Calculated properties

crystal; space group; case; method; remark; result; experiment
Ru3PtNi2; P3m1; -; SevenNet-l3i5 (machine-learned potential); -; bulk modulus B 243 GPa; -
ZrPtNi3Pd; Cc; -; DFT-r2SCAN; -; E_form -0.47 eV per atom; -
Ge6S2SeTe3; C2/m; -; DFT-r2SCAN; -; E_form -0.04 eV per atom; -
La3Zn2Ga2; C2/m; -; DFT-HSE06; -; near-Fermi-level density of states (DOS, window half-width ≈ 0.2 eV) 0.477 states/eV per atom; -
C11H7N; P2_1; under 6 GPa; HSE06+D3; -; average volume per atom 7.9 Å³/atom; C11H7N (P21) at ambient pressure: volume = 10.20 Å³/atom (100 K, diffraction)
CdMoF6; R-3; -; PBEsol0; -; net magnetization 0.25 μB/atom; -
PbSn2HgS4; Cmmm; -; PET-MAD-S 1.6 (machine-learned potential); -; average volume per atom 24.2 Å³/atom; -
Ti5VAg8; Cmmm; +1.2% biaxial strain parallel to (001); DFT-PBEsol; not the ground state; average volume per atom 16.6 Å³/atom; -
La4Ni6Pt2SiGe7; I-42m; -; DFT-r2SCAN; -; "elastic stiffness constant C33 188.6 GPa; elastic stiffness constant C44 73.51 GPa; Poisson's ratio from the Hill-averaged bulk and shear moduli 0.330"; -
CoF2; Pa-3; spins parallel; DFT-PBEsol; -; "lattice parameter along the a axis 4.967 Å; density 5.253 g/cm3; average nearest-neighbour interatomic distance 2.030 Å"; CoF2 (tetragonal, P42/mnm): density = 4.46 g/cm³
CeCuIn2; Cmcm; fixed CePdIn2 cell; DFT-PBEsol; -; "spin polarization near E_F 80.35 %; maximum site-projected spin moment 0.712 μB"; -
NaScTe2; R-3m; on the lattice of NaLuTe2; DFT-r2SCAN; -; "Voigt–Reuss–Hill shear modulus 19.02 GPa; Young's modulus (Voigt–Reuss–Hill average) 46.29 GPa; elastic stiffness constant C11 62.69 GPa; elastic stiffness constant C12 14.19 GPa; elastic stiffness constant C13 13.22 GPa"; -